Ti3Mo3C2P4 (P-3m1), neutral P-on-C antisite, 48-atom cell
functional: r2SCAN
electronic density of states near the Fermi level (within about 0.4 eV): 0.413 states/eV per atom

SnSi4Ge2C3 (Cm)
functional: PBE
calculated density: 4.424 g/cc
mean nearest-neighbour distance: 2.025 Å
cell parameter a: 11.75 Å
b-axis length: 3.445 Å
lattice parameter c: 8.761 Å
lattice angle β of the conventional cell: 119.2 degrees

ordered Cd0.5Zn0.5O(010) (Pmc21, orthorhombic), thickness t = 12.1 Å
functional: MACE-MPA-0+D3(BJ) (machine-learned potential)
surface energy per unit area: 1.00 J/m2

rutile GeO2 (P42/mnm, tetragonal), at a (001) biaxial strain of -2%
functional: PBE
cell parameter a: 4.396 Å
lattice parameter c: 2.950 Å
observed: unstrained GeO2 (P42/mnm): a = 4.396 Å (298 K, X-ray powder diffraction)

MgSiO3(100) (C2/m, monoclinic), thickness t = 5.2 Å
functional: HSE06@PBE
calculated Eg: 4.74 eV
observed: bulk MgSiO3 (enstatite, Pbca): band gap = 8.8 eV (300 K, normal-incidence specular reflectance)

ordered Cd0.8Zn0.2Te (Imm2, orthorhombic)
functional: HSE06
calculated Eg: 1.51 eV
observed: Cd0.8Zn0.2Te (alloy, F-43m): band gap = 1.57 eV (300 K, optical transmission cut-on)

Ti2Pt6Si7Ge (P1), close pair
functional: PET-OMat-S (machine-learned potential)
E_int of the pair (< 0 for attraction): -0.053 eV

C54 TiGe2 (Fddd, orthorhombic)
functional: BLYP
electronic density of states near the Fermi level (within about 0.2 eV): 0.355 states/eV per atom